According to rVV10, Sb₄TeSe₃I₄ (space group P3m1) has a bulk modulus of 25 GPa. At the SevenNet-l3i5 (machine-learned potential) level, Y₄CSn₂ (space group I4/mmm) shows a shear modulus (Hill average) of 24.15 GPa, a Young's modulus (Hill average) of 64.44 GPa, an elastic constant C11 of 118.1 GPa, an elastic constant C12 of 28.75 GPa, an elastic constant C13 of 38.37 GPa and an elastic constant C33 of 139.7 GPa. At the SCAN level, AlSiSb (space group P3m1) ((112̄0) in-plane biaxial strain of +1.5%) shows a theoretical smallest direct gap of 0.200 eV. According to PBEsol+DMFT, Ni3InSnS2 (space group R-3m) (-0.75% biaxial strain in the (0001) plane) has a largest lasting moment of a d shell in the paramagnet of 0.060 μB, a largest instantaneous moment of a d shell of 0.982 μB and a mass enhancement of the quasiparticles of 1.213. At the HSE06 level, Cu₃Sn (space group I4/mmm) shows a density of states within about 0.2 eV of the Fermi level of 0.168 states/eV per atom and a mean Fermi velocity of 12.07 10⁵ m/s. At the HSE06 level, MoO2 (space group Pa-3) (+1.2% shear strain between [001] and [110]) shows a net moment of 0.67 μB/atom. According to rVV10, C8H6O4 (space group P-1) (at 2 GPa) has a lowest optical phonon at the zone centre (negative if imaginary) of 74.24 cm⁻¹. According to N12-SX, Li₃Sn (space group Fm3̄m) has a density of states within about 0.2 eV of the Fermi level of 0.251 states/eV per atom and a mean Fermi velocity of 10.44 10⁵ m/s. At the rMS-RPBEl level, HfAg (space group P4/nmm) (applied [100]–[001] shear of +2.25%) shows a reflectance at 589 nm of 55.79 %, a refractive index at 589 nm of 3.772, an extinction coefficient at 589 nm of 3.370, a refractive index at 193 nm of 1.792 and an extinction coefficient at 193 nm of 1.877. According to PBEsol, Mg₂TiO₄ (space group P3̄m1) (remark: doubtful) has a mean electron mass of 0.84 m_e. At the PBEsol level, HfCoGe (space group Pnma) (+2.4% biaxial strain in the (001) plane) (remark: doubtful: the average over energy may be far from the value at the Fermi level itself, and can even change the other way) shows a density of states within about 0.4 eV of the Fermi level of 0.709 states/eV per atom. According to HSE06, K₂LiAg₃V₂O₈ (space group P4̄) (ε_biax = +2% in the (001) plane, all other strains zero) has a theoretical smallest direct gap of 3.136 eV. At the HSE06 level, Nb₈Ag (space group I4/mmm) shows a theoretical band gap of 0.00 eV. According to r2SCAN, Au₂AgCo₂Zn₂ (space group C2/m) has a density of 12.22 g/cm³, a mean distance to the nearest neighbour of 2.562 Å, a lattice constant a of 9.395 Å, a lattice constant b of 2.979 Å, a lattice constant c of 7.304 Å and a β of the conventional cell of 93.65 °. At the rVV10 level, C₉H₈ClNO₃ (space group P1̄) (pressurized to 1.5 GPa) shows a volume of 9.6 Å³/atom. In the lab, C9H8ClNO3 (P-1) at ambient pressure shows a volume of 10.76 Å³/atom (120 K, diffraction). At the PBEsol level, PtPdNi₂SiGe₃ (space group Pm) ([001] axis strained uniaxially by -2.4%) shows a theoretical band gap of 0.00 eV.